Simulation summary

SrAg2Pt (Cmcm, no. 63), at the lattice parameters of SrMg2Pt by DFT (LDA) → N(E) within ~0.2 eV of EF 0.334 states/eV per atom
triclinic tetrathiafulvalene (C6H4S4), at a pressure of 1 GPa by r2SCAN+D3(BJ) → volume 13 Å3/atom; vs experimental value: C6H4S4 (P-1) at ambient pressure: volume 14.46 Å³/atom (100 K, diffraction)
Ga2Al2BAs5 (R3m, no. 160), uniaxially strained by -2.4% along [0001] by DFT-PBEsol → strain energy 5.747 meV/atom, stress along the uniaxial loading direction (positive for tension) -3.625 GPa
Pb3ZrTiSnO9 (Cm, no. 8), ε_biax = -0.5% in the (010) plane by DFT-PBEsol → hole conductivity effective mass (directional harmonic mean) 0.677 m_0, strain energy 0.586 meV/atom, direction-averaged in-plane stress σip (positive for tension) -1.078 GPa
ZrPt5Cu2 (I4/mmm, no. 139) by DFT-r2SCAN → lattice parameter a 4.038 angstrom, cell length c 14.59 angstrom, crystallographic density Dx 16.66 g/cm^3, average distance from each atom to its closest neighbor 2.668 angstrom
RhNi2Cu2Al5 (P4mm), +0.5% biaxial strain in the (001) plane by SevenNet-l3i5 (machine-learned potential) → strain energy 0.140 meV/atom, direction-averaged in-plane stress σip (positive for tension) 0.351 GPa
Ta3Zr2CN4 (P3m1, no. 156) by DFT-HSE06 → volume 11 Å3/atom
V11Mo (Immm, no. 71), uniaxially strained by -0.75% along [010] by SevenNet-l3i5 (machine-learned potential) → strain energy 0.392 meV/atom, stress along the uniaxial loading direction (positive for tension) -1.237 GPa
VFeCoNi (Pmmm, no. 47), at a pressure of 3 GPa by DFT-PBEsol (remark: doubtful) → lattice parameter a 3.518 angstrom, cell parameter along the b axis 3.448 angstrom, cell length c 3.500 angstrom, crystallographic density Dx 8.776 g/cm^3, average distance from each atom to its closest neighbor 2.457 angstrom, average distance from the V site to its 12 nearest neighbors 2.467 angstrom
MgGa2HfO6 (R3, no. 146) by DFT-r2SCAN → strong-absorption onset (α = 10 μm⁻¹) 5.261 eV, R(589 nm) 11.06 %, refractive index n (λ = 589 nm) 1.996, extinction coefficient k at 589 nm 0.000, refractive index n (λ = 193 nm) 2.543, extinction coefficient k at 193 nm 0.543
HfZrVS6 (R3, no. 146) by vdW-DF-C09 → magnetic moment 0.1 μB per atom
BiAs5Se6Te3 (P3m1, no. 156) by optB88-vdW (remark: doubtful: it includes the strain energy of another functional's geometry) → ΔEf 0.0 eV/atom
Hf3Au5 (P4/mmm, no. 123) by SevenNet-0 (machine-learned potential) → volume 19 Å3/atom
WFeB2 (Pnma, no. 62) by mBEEF → N(E) within ~0.4 eV of EF 0.420 states/eV per atom
ScMnSnN (P-6m2) by PBEsol+DMFT → largest local d moment surviving at long times in the paramagnet 3.850 Bohr magnetons, highest instantaneous on-site magnetic moment of the d electrons 3.967 Bohr magnetons
MoAu3 (Pmmn, no. 59) by DFT-PBEsol → R(589 nm) 50.91 %, extinction coefficient k at 589 nm 2.873
TiAlB4 (P6/mmm, no. 191), ε_biax = +1.5% in the (11-20) plane by CHGNet 0.3.0 (machine-learned potential) → strain energy 2.445 meV/atom, direction-averaged in-plane stress σip (positive for tension) 3.121 GPa
Li2TaO3 (Immm, no. 71) by DFT-r2SCAN → calculated band-gap energy 0.0 eV
P2S3O2 (C2/c, no. 15) by HSE06+D3(BJ) → calculated band-gap energy 0.0 eV
Pt4B (R-3m, no. 166) by DFT (LDA) → N(E) within ~0.2 eV of EF 0.665 states/eV per atom
Pt2Pd5 (C2/m, no. 12) by EAM (force field) → volume 15 Å3/atom
TaNi6Si (P4/mmm, no. 123) by PET-OMat-S (machine-learned potential) (remark: without LO-TO splitting) → highest-frequency Γ mode without LO–TO splitting 298 cm^-1
ScAlN2 (Cm, no. 8) by DFT (LDA) → calculated smallest valence-to-conduction band gap at the same k-point 0.538 eV
Na2HgSnCl6 (R3, no. 146) by DFT-PBEsol → G_VRH 7.69 GPa, aggregate Young's modulus Y (VRH) 21.16 GPa, C11 38.47 GPa, C12 23.78 GPa, C13 23.58 GPa